## Ag2PdBr6 [P-31m, no. 162]
HSE06 results
calculated bandgap energy: 1.1 eV

## LuFeF6 [Fm-3m]
r²SCAN+U results
remark: the magnetic order is undecided
magnetization M: 0.0 μB per atom

## NaCrF3 [Pnma, no. 62]
r²SCAN+U results
ρ: 3.47 g/cm³
E_compound − E_competing phases: 59 meV per atom

## La2MoO6 [P31m, no. 157]
r²SCAN results
magnetization M: 0.0 μB per atom

## Gd7Pd3 [P63mc, no. 186]
r²SCAN results
maximum local magnetic moment: 7.32 Bohr magnetons
spontaneous magnetization: 2.32 T
abs(P(E_F)): 20 %
energy of the lowest non-ferromagnetic order relative to the ferromagnetic state: 14 meV per magnetic atom

## K4CdP2 [R-3m, no. 166]
GGA-PBE results
ρ: 2.13 g/cm³
cohesive energy (E_coh): 1.97 eV atom⁻¹

## chalcopyrite ZnGeAs2 [I-42d, no. 122]
r²SCAN+rVV10 results
ρ: 5.37 g/cm³
E_compound − E_competing phases: -65 meV per atom
cohesive energy (E_coh): 3.18 eV atom⁻¹
measured: density = 5.32 g/cm³ (chalcopyrite)

## K2MgFeH6 [Fm-3m], no spin
r²SCAN results
heat of formation: -0.1 eV atom⁻¹

## BiCuOI2 [P4/nmm]
r²SCAN+rVV10 results
heat of formation: -0.7 eV atom⁻¹

## Ca2VBr2Cl4 [C2/m]
GGA-PBE results
magnetization M: 0.3 μB per atom

## Zr4CoNi [I422, no. 97]
r²SCAN results
maximum local magnetic moment: 0.72 Bohr magnetons
spontaneous magnetization: 0.00 T
abs(P(E_F)): 0.0 %
energy of the lowest non-ferromagnetic order relative to the ferromagnetic state: -9 meV per magnetic atom

## Na2BeGeO4 [Pc, no. 7]
r²SCAN results
heat of formation: -2.2 eV atom⁻¹

## YRuGa3 [Pm-3m, no. 221]
r²SCAN results
magnetization M: 0.0 μB per atom

## CsIO4 [P4/nbm, no. 125]
HSE06 results
calculated minimum direct energy gap: 4.45 eV

## NH4FeS2 [C2/m, no. 12]
r²SCAN+rVV10 results
magnetization M: 0.0 μB per atom

## FePO4 [Cc, no. 9]
GGA-PBE results
maximum local magnetic moment: 3.60 Bohr magnetons
spontaneous magnetization: 0.00 T
energy of the lowest non-ferromagnetic order relative to the ferromagnetic state: -48 meV per magnetic atom
measured: FePO4 (Pnma): ordered moment = 4.15 μB (for Fe, at 2 K, by neutron diffraction, on a powder)

## Au2MnSn [Fm-3m, no. 225]
GGA-PBE results
heat of formation: 0.0 eV atom⁻¹

## CsRbSe [R-3m, no. 166]
r²SCAN+rVV10 results
magnetization M: 0.0 μB per atom

## SrPS3 [P21/c, no. 14]
GGA-PBE results
ρ: 2.88 g/cm³
E_compound − E_competing phases: -108 meV per atom
cohesive energy (E_coh): 4.00 eV atom⁻¹

## GdCu3Al2 [Cmmm, no. 65]
r²SCAN results
shear modulus: 66 GPa
Young's modulus: 165 GPa

## Sr2AlRuO6 [Fm-3m]
r²SCAN results
heat of formation: -2.6 eV atom⁻¹

## Tb3TiBi5 [P63/mcm]
r²SCAN+rVV10 results
shear modulus: 32 GPa
Young's modulus: 83 GPa

## V3O5 [Cm, no. 8]
r²SCAN+U results
ρ: 4.31 g/cm³
E_compound − E_competing phases: 17 meV per atom
measured: V3O5 (P2/c): density = 4.73 g/cm³

## Sm3TiBi5 [P63/mcm, no. 193]
r²SCAN+rVV10 results
compression modulus: 66 GPa